According to DFT (PBEsol), BiSbGeO₅ (space group No. 8) (+1.6% uniaxial strain along [001]) has a min. optical phonon freq. at Γ (imag. as negative) of 41.01 1/cm, a direction-averaged optical dielectric constant of 5.293 and a long-wavelength index of refraction (isotropic average) of 2.301.

According to SOGGA, SnNbAsO₆ (space group No. 149) (remark: without LO-TO splitting) has a highest Γ-point phonon frequency of 744 1/cm.

According to CAM-B3LYP, ilmenite-type CaSnO₃ (-2% uniaxial strain along [11-20]) (remark: without LO-TO splitting) has a highest Γ-point phonon frequency of 650 1/cm.

According to r2SCAN meta-GGA, HfTa2W3C6 (space group P4/mmm) has a formation energy from the elements of -0.3 eV atom⁻¹.

According to r2SCAN meta-GGA, TiCrNiAl (space group No. 216) (-2.4% uniaxial strain along [001]) has a maximum local spin moment of 3.577 μ_B, a strain-induced change in total energy of 2.430 meV per atom and a stress along the uniaxial loading direction (positive for tension) of -2.387 GPa.

At the GFN1-xTB (tight binding) level, SiSn (space group P63mc) shows a min. optical phonon freq. at Γ (imag. as negative) of 21.81 1/cm.

At the DFT (PBEsol) level, Cu2CdGeTe4 (space group I-42m) shows a formation energy from the elements of -0.1 eV atom⁻¹.

According to GW (G0W0 from PBE), Na₃As (space group No. 194) has a computed lowest direct band-gap energy E_dir of 0.682 eV.

According to AM05, half-Heusler HfIrAs has a volume per atom of 18 Å³/atom.

Experiment gives unstrained BeSe (F-43m) a band gap of 4.0 eV. According to HSE06 hybrid DFT, BeSe (space group No. 136) (+2% uniaxial strain along [001], other dimensions held) has a computed VBM–CBM gap of 3.8 eV.

According to PET-OMat-S (machine-learned potential), LiHSe (space group No. 9) (+0.8% uniaxial strain along [001]) (remark: without LO-TO splitting) has a highest Γ-point phonon frequency of 2296 1/cm.

According to WC, NaLiNi₂O₄ (space group No. 2) (remark: doubtful) has a volume per atom of 9 Å³/atom.

According to DFT (PBEsol), LaSc₃O₆ (space group No. 146) has a computed VBM–CBM gap of 4.3 eV.

At the DFT (PBEsol) level, AgAlSiS₄ (space group No. 82) (+0.5% biaxial strain in the (001) plane) shows a min. optical phonon freq. at Γ (imag. as negative) of 64.46 1/cm, a direction-averaged optical dielectric constant of 5.714, a long-wavelength index of refraction (isotropic average) of 2.390 and an extraordinary minus ordinary refractive index of -0.009.

At the DFT (PBEsol) level, IrIn2 (space group C2/m) (+4.5% biaxial strain in the (001) plane) shows a near-Fermi-level density of states (DOS, window half-width ≈ 0.2 eV) of 0.495 states/eV per atom, a strain-induced change in total energy of 25.73 meV per atom and an average in-plane stress (tensile positive) of 3.821 GPa.

Experiment gives Al0.75Ga0.25N (alloy, wurtzite, P63mc) a band gap of 5.25 eV (film, 300 K, deep-UV photoluminescence). At the B3LYP level, GaAl₃N₄ (space group No. 215) shows a computed VBM–CBM gap of 5.3 eV.

At the DFT (PBEsol) level, Sr₂PbSe₃ (space group No. 164) shows a formation energy from the elements of -1.5 eV atom⁻¹.

According to DFT (PBEsol), In₃AlSb₃As (space group No. 8) has a min. optical phonon freq. at Γ (imag. as negative) of 42.86 1/cm.

According to SCAN, MoTaC2 (space group P63/mmc) has a computed VBM–CBM gap of 0.0 eV.

According to DFT (PBEsol), Au3Zn (space group P4/mmm) has a min. optical phonon freq. at Γ (imag. as negative) of 59.27 1/cm, a ρ_ph(300 K) in the ab plane of 5.440 μΩ-cm, a phonon-limited electrical resistivity ρ_c at 300 K of 6.107 μΩ-cm, a λ_e-ph of 0.335 and an average distance an electron travels between collisions at 300 K of 16.32 nm.

According to r2SCAN+rVV10, CrTe₂ (space group No. 205) has a volume per atom of 25 Å³/atom.

According to vdW-DF3-opt1, delafossite YCuO₂ (space group No. 166) (+1% biaxial strain in the (11-20) plane) has a volume per atom of 15 Å³/atom.

At the DFT (PBEsol) level, RuAl₂ (space group No. 139) (-0.75% uniaxial strain along [110]) shows a strain-induced change in total energy of 0.744 meV per atom and a stress along the uniaxial loading direction (positive for tension) of -2.334 GPa.

Measurements on TiRh3 (Pm-3m) find a band gap of 0 eV (a metal, no gap). According to HSE06 hybrid DFT, TiRh₃ (space group No. 166) has a computed VBM–CBM gap of 0.0 eV.

At the DFT (PBEsol) level, MgHg₂TeSSe (space group No. 4) shows a ⟨d⟩ from the Mg site to its 4 NNs of 2.598 Å.

At the AM05 level, Nb₂Pt (space group No. 140) shows a volume per atom of 17 Å³/atom.

According to PET-OMAD-S (machine-learned potential), ZrTiNbGa (space group Cmm2) has a max. Γ phonon freq. (computed cell) of 240.3 1/cm.

According to M06-HF, BeZnHg₄TeSe₅ (space group No. 8) has a computed VBM–CBM gap of 5.7 eV.

At the r2SCAN+rVV10 level, MgGeP2O8 (space group C2/m) shows a formation energy from the elements of -2.4 eV atom⁻¹.

At the r2SCAN meta-GGA level, Nb5Fe (space group P4/mmm) (+1.6% biaxial strain in the (001) plane) shows a lattice strain perpendicular to the (001) planes of -1.635 %.

According to r2SCAN meta-GGA, La₂ZrNbGe₂ (space group No. 71) has a ρ_calc of 6.842 g/cc, a mean distance to the closest neighbouring atom of 2.919 Å, an a of 3.973 Å, a cell parameter along the b axis of 4.323 Å, a c lattice constant of 17.16 Å and a ⟨d⟩ from the Nb site to its 8 NNs of 2.864 Å.

According to HSE06 hybrid DFT, Ti₂VSi₂ (space group No. 127) (-1% uniaxial strain along [110]) (remark: without LO-TO splitting) has a highest Γ-point phonon frequency of 513 1/cm.